DFT results

Q: What does RPBE give for the (100) monoclinic Mn2Fe2Co surface in C2/m (5.7 Å film)?
A: The calculated band gap is 0.0 eV.

Task: estimate the PBEsol result for rhombohedral LaYSb2 in R-3m (remark: doubtful: it includes the strain energy of another functional's geometry).
Answer: E_form -1.2 eV/atom

Q: What does PBEsol give for an aluminum-for-germanium substitution (site 1 of 2) in monoclinic GeSi2N4 in Pm (1 in 4)?
A: The substitution energy is -1.0 eV.

Q: What does HSE06 give for zinc-blende SiGe?
A: The calculated largest energy gap near the Fermi level is 1.114 eV and the calculated energy of the lowest unoccupied state relative to the highest occupied state is 1.114 eV.
Experiment gives Si0.5Ge0.5 (alloy, amorphous) an optical gap of 1.43 eV (film, hydrogenated a-Si,Ge:H, about 50 at.% Ge, magnetron sputtered, Tauc plot).

Task: estimate the revPBE+D3(BJ) result for monoclinic SnGeS2Se2 in Pm (remark: doubtful).
Answer: hole effective mass (harmonic mean over directions) 0.567 mₑ

Task: estimate the PBEsol result for a zinc-for-aluminum substitution in monoclinic Mg2AlIn in P2/m (1 in 8).
Answer: substitution energy 0.0 eV

Q: What does PET-MAD-S 1.6 (machine-learned potential) give for MoReS4 in Pm (remark: doubtful: it includes the strain energy of another functional's geometry)?
A: The E_form is -0.7 eV/atom.

Task: estimate the PBEsol+D3(BJ) result for the (110) chalcopyrite copper indium selenide surface in I-42d (8.2 Å film).
Answer: VBM depth below vacuum 5.0 eV
In experiments on CuInSe2 (I-42d), the ionisation energy is 5.65 eV (single crystal, (011) face, photoelectron spectroscopy).